DFT-HSE06 run on Na2CaHfTe4 (P2/m), at 8 GPa finished: calculated E_g = 0.4 eV
SCAN run on ordered Mg0.75Cd0.25Te (P-43m), uniaxial strain ε = -1% along [111] finished: calculated E_g = 2.2 eV [experiment: Mg0.75Cd0.25Te (alloy, F-43m): band gap = 2.8 eV (film)]
PBEsol+D3 run on Rb3K3Hg3Te2Se (Imm2) finished: calculated E_g = 1.8 eV
DFT-PBEsol run on MoCoRh5Ga (Pmmm) finished: calculated E_g = 0.0 eV
DFT-HSE06 run on YNi2B2C (I4/mmm), (100) in-plane biaxial strain of -1.2% finished: calculated E_g = 0.0 eV [experiment: unstrained YNi2B2C (I4/mmm): band gap = 0 eV (a metal, no gap)]
HSE12 run on GeSi2 (P-3m1) finished: calculated E_g = 1.3 eV
DD-r2SCANH run on LiTaRuSi (F-43m) finished: calculated E_g = 1.0 eV
HISS+SOC run on Cd2Zn4TeSSe4 (P1) finished: calculated E_g = 2.2 eV
DFT-HSE06 run on K2SnGeBr6 (R3) finished: calculated E_g = 1.6 eV
DFT-HSE06 run on RhIr2 (P-3m1) finished: calculated E_g = 0.0 eV
HLE17 run on Na2BaSnBr6 (R3) finished: calculated E_g = 4.2 eV
DFT-HSE06 run on β-Al2TiO5 (Cmcm), uniaxial strain ε = -1% along [001] finished: calculated E_g = 4.7 eV